First-principles data

monoclinic Hf2TiN3 (space group C2/m, #12) was studied in WC, where its cell volume per atom equals 11 Å3/atom. trigonal Zr2S3Se (space group P3m1, #156) was studied in PBE+D3(BJ) (remark: without LO-TO splitting), where its highest Γ-point phonon frequency equals 336 1/cm. Within PBE, Sn2PbSi (space group P3m1) (remark: without LO-TO splitting) is found to have a highest Γ-point phonon frequency of 397 1/cm. Within SevenNet-0 (machine-learned potential), rhombohedral Ga4AlSbAs4 (space group R3m, #160) is found to have a G_VRH of 22.53 GPa, a Young's modulus E in the Hill approximation of 59.23 GPa, a stiffness matrix element C11 of 87.79 GPa, a stiffness matrix element C12 of 38.02 GPa, a stiffness matrix element C13 of 33.50 GPa and a stiffness matrix element C33 of 93.08 GPa. monoclinic TiTa5Ru6 (space group P2/m, #10) (at 6 GPa) was studied in PBEsol, where its cell volume per atom equals 15 Å3/atom. Within PET-MAD-S 1.6 (machine-learned potential), tetragonal Pt6InSb (space group P4/mmm, #123) (remark: without LO-TO splitting) is found to have a highest Γ-point phonon frequency of 165 1/cm. Within r2SCAN, rock-salt HfC is found to have a Poisson's ratio ν_H in the Hill approximation of 0.186, a longitudinal sound velocity v_l (polycrystalline) of 6.322 km s⁻¹, a S-wave velocity of the polycrystalline material of 3.928 km s⁻¹ and a θ_D from the mean sound velocity of 555.5 K. In experiments on HfC (Fm-3m), the Poisson's ratio is 0.17 (298 K, approximate value) and the Debye temperature is 549 K (NaCl type, calorimetric). KLi2BN2 (space group I4/mmm) (+1.5% biaxial strain in the (110) plane, other dimensions held) was studied in LDA, where its strain energy E_s equals 2.246 meV atom⁻¹ and its mean in-plane stress (negative in compression) equals 2.408 GPa. hexagonal TaNbC2 (space group P-6m2, #187) (at 10 GPa) was studied in PBE, where its wavenumber of the lowest-lying optical phonon at the Brillouin zone centre (negative if imaginary) equals 213.1 1/cm. A two-dimensional structure of WS2 (in-plane strain: -2%, biaxial) was studied in Stillinger-Weber (force field), where its wavenumber of the lowest-lying optical phonon at the Brillouin zone centre (negative if imaginary) equals 278.0 1/cm. Within PBE+D3(BJ), trigonal SnHf2MoS8 (space group P3m1, #156) (at 8 GPa) is found to have a lattice constant a of 3.426 angstrom, a unit-cell parameter c of 21.23 angstrom, a crystal density of 6.373 g cm⁻³, an average nearest-neighbor distance of 2.476 angstrom, a shortest center-to-vertex distance in the Sn coordination polyhedron of 2.499 angstrom and a longest Sn–neighbour distance in the first coordination sphere of 2.505 angstrom. hexagonal Al2SeS (space group P-6m2, #187) was studied in vdW-DF-C09, where its cell volume per atom equals 23 Å3/atom. Within r2SCAN, rhombohedral Hf4WSi5 (space group R-3m, #166) (remark: doubtful) is found to have a density of states within about 0.2 eV of the Fermi energy of 0.211 states/eV per atom. trigonal Fe2Co7Pt (space group P3m1, #156) was studied in PET-OMat-S (machine-learned potential), where its cell volume per atom equals 12 Å3/atom. rhombohedral AgTaO3 (space group R-3c, #167) (+1.5% [0001] uniaxial strain) was studied in PET-MAD-S 1.6 (machine-learned potential), where its cell volume per atom equals 12 Å3/atom. Measurements on unstrained AgTaO3 (R3c) find a volume of 12.10 Å³/atom (diffraction). Within PET-OMat-S (machine-learned potential), a two-dimensional structure of HfSnS2Se2 (in-plane strain: +1.5%, biaxial) is found to have a strain energy E_s of 4.033 meV atom⁻¹ and an average in-plane stress σ_2D (+ tensile, − compressive) of 1.008 N/m.